{"compound": "K₂CuCoH₆", "system": "(112̄0)-oriented film, ~11 Å thick, indexed on the ordered crystal's axes, outermost H replaced by F", "method": "HSE", "calculated direct band gap [eV]": 2.328}
{"compound": "CsLaTe₂(112̄0) surface", "space_group": "R3̄m, No. 166", "system": "9.4 Å thick", "method": "HSEsol", "calculated direct band gap [eV]": 2.368}
{"compound": "Sr2ZnPAs", "space_group": "Cmc21", "system": "(110) surface, 16.3 Å film", "method": "r2SCAN+D3(BJ)-ATM", "calculated direct band gap [eV]": 1.050}
{"compound": "CdO (cadmium oxide)", "space_group": "P6₃/mmc, No. 194", "system": "(0001) surface, 4.7 Å thick", "expt.": "bulk CdO (Fm-3m): smallest direct gap = 2.28 eV (100 K, thermoreflectance)", "method": "HSE", "calculated direct band gap [eV]": 1.840}
{"compound": "Al₂B₃P₄As", "space_group": "R3m, No. 160", "method": "HSE", "calculated direct band gap [eV]": 2.252}
{"compound": "Mg₃BN₃ (magnesium boron nitride)", "space_group": "P4/mmm, No. 123", "system": "(110) surface, 6.5 Å thick", "method": "HSE12s", "calculated direct band gap [eV]": 2.149}
{"compound": "MgZnS₂(010) surface", "space_group": "Pnma, No. 62", "system": "7.3 Å thick", "method": "HSE", "remark": "doubtful: the cells may differ in a second way, such as a distortion that only some of them made, so their differences needn't come from the stated change", "calculated direct band gap [eV]": 3.918}
{"compound": "ZrSe₂ (zirconium diselenide)", "space_group": "R3̄m, No. 166", "system": "two-dimensional crystal, 4 monolayers", "expt.": "bulk ZrSe2 (P-3m1): smallest direct gap = 1.61 eV", "method": "rVV10", "calculated direct band gap [eV]": 1.052}